PtAuGa2 (space group P-3m1), neutral H interstitial, 36-atom cell by DFT-PBEsol → density of states within about 0.4 eV of the Fermi energy 0.342 states/eV per atom
Ta3Pd7Au2 (space group I4/mmm, No. 139), neutral antisite Au on the Pd sublattice (next to 2 Au, 6 Pd and 4 Ta), 24-atom supercell, referenced to the pure elements by DFT (r2SCAN) → formation energy E_f 0.79 eV
NbW2MoS8 (space group Imm2, No. 44), neutral vacant S site (site 3 of 4), periodic cell with 24 atoms by GFN1-xTB (tight binding) → density of states within about 0.4 eV of the Fermi energy 0.401 states/eV per atom
La4YIn5 (space group P4/mmm, No. 123) by r²SCAN+SOC (remark: doubtful: it includes the strain energy of another functional's geometry) → E_f -0.65 eV per atom
CsHg2InSe4 (space group I222), Au substituting for Hg, 1 in 8 by hybrid DFT (HSE06) → computed max. energy gap near E_F 1.685 eV, computed occupied-unoccupied gap 0.631 eV, total spin moment m_s of the cell 1 μB, highest spin magnetic moment among all atomic sites 0.233 μB
Hf4ZrS10 (space group C2/m, No. 12) by ωB97X → computed max. energy gap near E_F 6.364 eV, computed occupied-unoccupied gap 6.364 eV
K2GeF6 (space group Fm-3m) by DFT-PBEsol → mean atomic volume 15.4 A^3/atom [measured: K2GeF6 (P-3m1): volume 14.13 Å³/atom (diffraction)]
Sc3RuGa2Al3(10-10) surface (space group P-62m, No. 189), film thickness 5.7 Å by DFT (r2SCAN) → E_surf 1.69 J/m^2
Al3AsSb2(10-10) surface (space group P6_3mc, No. 186), film thickness 7.3 Å by DFT-PBEsol → computed energy band gap 0.81 eV
K6Pt3Ge2C16N18 (space group P1, No. 1), two dopants in close proximity by hybrid DFT (HSE06) → minimum distance between the two germanium atoms 3.390 angstrom
Sc2PdAu(110) surface (space group P4/mmm, No. 123), film thickness 9.4 Å by MS-PBEl (remark: doubtful) → density of states within about 0.2 eV of the Fermi energy 0.779 states/eV per atom
V5RhPt4 (space group P4/mmm), (110) surface, 7.6 Å film by HSE12s → workfunction 4.71 eV
Rh5CuAl4 (space group P4/mmm, No. 123), neutral antisite Cu on the Rh sublattice (next to 4 Al and 4 Cu), 40-atom supercell, referenced to the pure elements by DFT-PBEsol → formation energy E_f 0.50 eV
CaIr2SiGe(100) surface (space group P4/nmm, No. 129), film thickness 4.1 Å by DFT-PBEsol → density of states within about 0.2 eV of the Fermi energy 0.514 states/eV per atom
WPt3(100) surface (space group Pmmn, No. 59), film thickness 4.5 Å by MS-PBEl (remark: doubtful: it includes the strain energy of another functional's geometry) → E_surf 2.01 J/m^2
tetragonal double perovskite strontium zinc tungstate by DFT (LDA) (remark: doubtful: it includes the strain energy of another functional's geometry) → E_f -2.96 eV per atom
YAuBi2 (space group C2/m, No. 12), neutral vacant Bi site (12-fold site), 32-atom supercell, referenced to the pure elements by r²SCAN+SOC (remark: doubtful: it includes the strain energy of another functional's geometry) → formation energy E_f 0.29 eV
Nb2W6Mo3(110) surface (space group C2/m, No. 12), film thickness 13.2 Å by DFT-PBEsol → density of states within about 0.2 eV of the Fermi energy 0.648 states/eV per atom
LaAu2Ge2 (space group P4/nmm), neutral La-on-Au antisite (5-fold site), 30-atom cell, from the pure elements by DFT-PBEsol → formation energy E_f 2.28 eV
ZrFe4SiGe (space group Cmmm, No. 65) by rVV10 → density of states within about 0.4 eV of the Fermi energy 0.903 states/eV per atom, spin polarisation in the vicinity of the Fermi level -3.17 %, highest spin magnetic moment among all atomic sites 0.971 μB
LiFeCl4 (space group I-4, No. 82) by DFT (LDA) → mean atomic volume 22.1 A^3/atom
B2CS (space group I-42d, No. 122) by hybrid DFT (HSE06) → unit-cell edge length a 4.130 angstrom, lattice constant c 8.173 angstrom, ρ_calc 3.130 g/cm³, ⟨d_NN⟩ 1.719 angstrom, shortest interatomic distance 1.643 angstrom
BaCaAg2SeTeF2 (space group Imm2, No. 44) by DFT (r2SCAN) → ΔH_mix relative to Ba2Ag2SeTeF2 (P4mm) and Ca2Ag2SeTeF2 (P4mm) 16.57 meV atom⁻¹
SrCo3B2 (space group P6/mmm, No. 191) by r²SCAN+rVV10 → density of states within about 0.4 eV of the Fermi energy 0.391 states/eV per atom
AgCo3IrAl3 (space group P4mm, No. 99) by DFT (r2SCAN) → density of states within about 0.4 eV of the Fermi energy 0.432 states/eV per atom, spin polarisation in the vicinity of the Fermi level -32.84 %, highest spin magnetic moment among all atomic sites 2.035 μB
YScN2 (space group P2/m, No. 10) by HISS → computed max. energy gap near E_F 1.522 eV, computed occupied-unoccupied gap 1.522 eV
La4As2SbP (space group P4/mmm, No. 123) by DFT-PBEsol → ΔH_mix relative to La2AsSb (P4/mmm) and La2AsP (P4/mmm) 25.39 meV atom⁻¹
Ge3Sn3Si2 (space group Cm, No. 8) by GFN1-xTB (tight binding) → mean atomic volume 26.4 A^3/atom
BaMgPH (space group P4/nmm, No. 129) by DFT-PBEsol → mean atomic volume 21.3 A^3/atom
NbW2ReSe8 (space group Imm2, No. 44), neutral vacant Se site (site 4 of 4), periodic cell with 24 atoms by rVV10 → computed max. energy gap near E_F 0.376 eV, computed occupied-unoccupied gap 0.376 eV
rocksalt gallium monotelluride(110) surface (space group Fm-3m, No. 225), film thickness 4.1 Å by DFT (r2SCAN) → workfunction 4.92 eV
CrMn2Co (space group P4/mmm, No. 123) by PBEsol+DMFT → maximum long-time d-shell magnetic moment in the paramagnetic phase 2.902 μB, instantaneous d-shell moment (maximum over sites) 3.267 μB